H<sub>5</sub>NBr<sub>2</sub> in Imm2, on the lattice of H5NCl2 / DD-PBE0 / calculated E<sub>g</sub>^dir 7.450 eV
SnZrHfC in P-3m1 / PET-OMat-S (machine-learned potential) (remark: without LO-TO splitting) / highest Γ-point phonon frequency 576 cm^-1
PtBi<sub>2</sub> in Fm-3m / optB88-vdW / average volume per atom 27.6 Å³ per atom [experimental value: PtBi2 (Pa-3): volume = 25.08 Å³/atom (diffraction)]
Hf2N2O in C2/m / RPA@r2SCAN / formation energy per atom -2.26 eV atom⁻¹
Ca3Te2Se in Immm / vdW-DF2 (remark: doubtful) / conduction-band effective mass 0.43 mₑ
PbSnO3 in R-3c / r2SCAN / formation energy per atom -1.57 eV atom⁻¹
K2MgGeCl6 in R-3 / MS-B86bl / formation energy per atom -1.53 eV atom⁻¹
PbHgCu<sub>2</sub>S<sub>2</sub>Se<sub>2</sub> in Fmm2 / PET-OMAD-S (machine-learned potential) (remark: metallic, and in good metals electrons carry most of the heat; the lattice part leaves out scattering by electrons, so may be too high) / frequency of the lowest Γ-point optical mode (negative values denote imaginary frequencies) 40.09 cm^-1 / orientation-averaged phonon thermal conductivity at 300 K 1.724 W m⁻¹ K⁻¹ / average κ<sub>L</sub> at 300 K (isotopically pure) 1.731 W m⁻¹ K⁻¹
PtS (platinum(II) sulfide) in P4<sub>2</sub>/m / HISS+SOC / average volume per atom 17.0 Å³ per atom [experimental value: PtS (P42/mmc): volume = 18.36 Å³/atom (diffraction)]
alpha-CdSO4 in Pmn21, at 4 GPa / SCAN+rVV10 / calculated E<sub>g</sub>^dir 4.570 eV
WGaAl2 in I4/mmm / OFR2 / formation energy per atom -0.05 eV atom⁻¹
PbTi<sub>8</sub>Ge<sub>3</sub> in Imm2 / vdW-DF3-opt2 / mean density of states in a window of roughly ±0.4 eV centred on E<sub>F</sub> 0.882 states/eV per atom
ordered Cd<sub>0.75</sub>Zn<sub>0.25</sub>Se<sub>0.75</sub>Te<sub>0.25</sub> in Cm, +0.75% uniaxial strain along [100] / HSE06 / calculated E<sub>g</sub>^dir 1.302 eV / E(ε) − E(0) 0.256 meV atom⁻¹ / σ (uniaxial, tension positive) 0.378 GPa
ZnNiSi in P4<sub>2</sub>/mmc / r2SCAN / formation energy per atom -0.15 eV atom⁻¹
Sn3GeS6Se2 in P3m1 / optB86b-vdW / hole effective mass (harmonic mean over directions) 0.509 mₑ
TiSn2O6 in P-31m / r2SCAN / static dielectric constant ε<sub>0</sub> 33.3
ordered PtSi<sub>0.75</sub>Ge<sub>0.25</sub> in Pm / TASK / mean density of states in a window of roughly ±0.2 eV centred on E<sub>F</sub> 0.209 states/eV per atom
Ni<sub>3</sub>La<sub>2</sub>Ge in P-6m2, -0.5% biaxial strain in the (0001) plane / LDA / average volume per atom 18.8 Å³ per atom
Ag2PtCuAl2 in C2, on the lattice of Ir2PtCuAl2 / HSE03+SOC / mean density of states in a window of roughly ±0.2 eV centred on E<sub>F</sub> 0.202 states/eV per atom
Hg3SSeTe in Cm / SevenNet-0 (machine-learned potential) (remark: without LO-TO splitting) / highest Γ-point phonon frequency 220 cm^-1
RuLa<sub>3</sub>Sb in Pm-3m / PBEsol+DMFT / largest local d moment surviving at long times in the paramagnet 0.000 μ_B / largest equal-time local magnetic moment of any d shell 1.439 μ_B / ratio of the quasiparticle effective mass to the band mass 1.013
PbCdSn2Te4 in P2/m, -1.6% uniaxial strain along [001] / PBEsol / E(ε) − E(0) 1.093 meV atom⁻¹ / σ (uniaxial, tension positive) -0.704 GPa
MoSe<sub>2</sub> (molybdenum diselenide) in R-3m / LDA / mean density of states in a window of roughly ±0.2 eV centred on E<sub>F</sub> 0.355 states/eV per atom / average electron speed at the Fermi level 3.525 10⁵ m/s
TiMnCoSn in F-43m, +3% biaxial strain in the (001) plane / HISS (remark: doubtful) / calculated electronic band gap 1.03 eV
Sr2Zn2BiSbF2 in P4mm / LDA (remark: doubtful: it includes the strain energy of another functional's geometry) / formation energy per atom -1.81 eV atom⁻¹
Cu<sub>2</sub>SiO<sub>3</sub> in Cmc2<sub>1</sub>, +0.8% biaxial strain in the (100) plane / HSE06+D3(BJ) / calculated E<sub>g</sub>^dir 2.800 eV / E(ε) − E(0) 1.567 meV atom⁻¹ / average in-plane normal stress (+ tensile, − compressive) 2.630 GPa
PdBa<sub>2</sub>Se in R-3m / PBEsol / bulk elastic modulus 36 GPa
Ag<sub>2</sub>SrSiSTe<sub>3</sub> in Cm / r2SCAN / formation energy per atom -0.67 eV atom⁻¹
TaLi<sub>3</sub>Se<sub>2</sub>Te<sub>2</sub> in Cmm2, +1.5% uniaxial strain along [010] / r2SCAN+D3(BJ) / static dielectric constant ε<sub>0</sub> 4.6
Ga<sub>5</sub>InN<sub>6</sub> in P3m1 / LDA (remark: doubtful: it includes the strain energy of another functional's geometry) / formation energy per atom -0.58 eV atom⁻¹
BiLiOSe in P4/nmm / LDA (remark: without LO-TO splitting) / highest Γ-point phonon frequency 478 cm^-1
ordered W<sub>0.5</sub>Mo<sub>0.5</sub>O<sub>3</sub> in R3m, at 8 GPa / HSE06 / a-axis lattice constant 5.303 Å / lattice parameter c 13.11 Å / ρ 5.863 g/cc / average nearest-neighbor distance 1.754 Å / shortest W–neighbor distance in the first coordination shell 1.762 Å / distance from W to its farthest first-shell neighbor 1.762 Å